Computed values

With DFT (PBEsol), we obtain for monoclinic lead(II) sulfite (No. 11) a calculated minimum direct band gap of 3.241 eV.
Calculations on monoclinic ordered Ga0.125Al0.875N (No. 6) with PBEsol0 yield a calculated minimum direct band gap of 5.703 eV.
With HSE06@PBE, we obtain for trigonal LiSbTe2 (No. 164) (under uniaxial strain of -3% in the [0001] direction) a calculated minimum direct band gap of 0.929 eV.
Calculations on monoclinic Ge3HfO8 (No. 10) with GW (G0W0 from PBE) yield a calculated minimum direct band gap of 3.445 eV.
With HSE06@PBE, we obtain for Zn6SeTe5 (P3m1) (+1% uniaxial strain along [1-100]) a calculated minimum direct band gap of 1.504 eV.
With hybrid DFT (HSE06), we obtain for sulvanite-type Cu3TaS4 (P-43m) a calculated minimum direct band gap of 3.460 eV.
With PW91, we obtain for cubic MoZnSr2O6 (No. 225) (under uniaxial strain of +2% in the [001] direction) a calculated minimum direct band gap of 2.273 eV.
Calculations on an atomically thin sheet of aluminum monosulfide with HSE06@PBE yield a calculated minimum direct band gap of 3.840 eV.
Calculations on tetragonal AlNaTe2 (No. 140) with HSE06@PBE yield a calculated minimum direct band gap of 1.938 eV.
Calculations on Hf3SiO8 (P2/m) (at 3 GPa) with hybrid DFT (HSE06) yield a calculated minimum direct band gap of 4.644 eV.
With HSE06@PBE, we obtain for B-tantalum(V) oxide (biaxially strained by +2.4% in the (001) plane, cell otherwise fixed) a calculated minimum direct band gap of 4.958 eV. As measured, unstrained Ta2O5 (Amm2) has a band gap of 4.0 eV (powder, diffuse reflectance).
Calculations on Mg2Hg3Se5 (Imm2) with PBEsol0 yield a calculated minimum direct band gap of 1.699 eV.
With HSE06@PBE, we obtain for monoclinic hafnium tetrachloride (No. 13) ([100] axis strained by +2%, remaining dimensions unchanged) a calculated minimum direct band gap of 5.518 eV.
Calculations on ScPb2SbO6 (Fm-3m) with DFT (PBE) yield a calculated minimum direct band gap of 2.709 eV.
Calculations on tetragonal hafnium dioxide (No. 137) (under an applied pressure of 15 GPa) with GW (G0W0 from PBE) yield a calculated minimum direct band gap of 6.250 eV. Experiment gives HfO2 (monoclinic, P21/c) at ambient pressure a smallest direct gap of 5.61 eV (powder, 300 K, diffuse reflectance).
Calculations on orthorhombic Al2LuLaO6 (No. 44) with HSE06@PBE yield a calculated minimum direct band gap of 6.397 eV.
With PBE0@PBE, we obtain for zinc-blende ZnSe (F-43m) a calculated minimum direct band gap of 3.177 eV. When it is measured, the band gap is 2.8 eV (cubic).
With hybrid DFT (HSE06), we obtain for Ruddlesden-Popper Sr2TiO4 (I4/mmm) (at 10 GPa) a calculated minimum direct band gap of 3.667 eV.
With GW (G0W0 from PBE), we obtain for tetragonal ordered Mg0.5Zn0.5O (No. 123) (-0.75% (100) biaxial strain) a calculated minimum direct band gap of 4.260 eV. Experiment gives Mg0.5Zn0.5O (alloy, P63mc) a band gap of 4.5 eV (film).
With GW (G0W0 from PBE), we obtain for wurtzite indium(III) phosphide (No. 186) a calculated minimum direct band gap of 0.963 eV. In the lab, InP (P63mc) shows a band gap of 1.42 eV (nanostructure, 300 K, photoluminescence).
With rev-vdW-DF2, we obtain for β-tin(II) sulfide a calculated minimum direct band gap of 0.646 eV. Experimentally, SnS (alpha-SnS, orthorhombic Pnma) has a smallest direct gap of 1.3 eV (single crystal, 300 K, spectroscopic ellipsometry).
With rev-vdW-DF2, we obtain for monoclinic Mo2W2SeTe7 (No. 6) (under uniaxial strain of -1.5% in the [010] direction) a calculated minimum direct band gap of 0.800 eV.
Calculations on BaCaHf2O6 (Pm) (+0.75% uniaxial strain along [010]) with DFT (PBEsol) yield a calculated minimum direct band gap of 3.683 eV.
Calculations on rhombohedral VBiLi2O6 (No. 146) (lattice fixed to that of Li2BiNbO6) with PBE0 yield a calculated minimum direct band gap of 3.236 eV.